According to PBEsol, Ca$_{7}$Bi$_{3}$O$_{2}$ (No. 139) (under biaxial strain of +2.4% in the (001) plane) has a calculated band gap of 0.00 eV. At the PBEsol level, SnZnSSe (Pmmn) shows a calculated band gap of 0.00 eV. According to HSE06, WZ InP (-2.4% (10-10) biaxial strain, out-of-plane dimension fixed) has a calculated band gap of 1.74 eV. As measured, InP (P63mc) has a band gap of 1.42 eV (nanostructure, 300 K, photoluminescence). According to r²SCAN, Ba$_{5}$Ga$_{5}$Si (No. 187) has a calculated band gap of 0.00 eV. According to DD-RSH-CAM, Y$_{6}$WO$_{12}$ (No. 148) has a calculated band gap of 5.49 eV. At the WC level, AgZnInSe$_{3}$ (No. 8) shows a calculated band gap of 0.00 eV. According to HSE06, La$_{2}$TiN$_{2}$S$_{2}$ (No. 139) has a calculated band gap of 1.29 eV. According to HSEsol, Cs$_{2}$N$_{3}$Br (No. 127) has a calculated band gap of 5.14 eV. At the HSE06 level, CaMgAsO$_{4}$F (No. 15) shows a calculated band gap of 6.23 eV. At the DSH level, CFN (No. 107) shows a calculated band gap of 11.11 eV. At the r²SCAN level, Ba3SrSn2O8 (Amm2) shows a calculated band gap of 3.44 eV. According to LDA, HfFe$_{5}$ (No. 216) (under biaxial strain of -1% in the (001) plane) has a calculated band gap of 0.00 eV.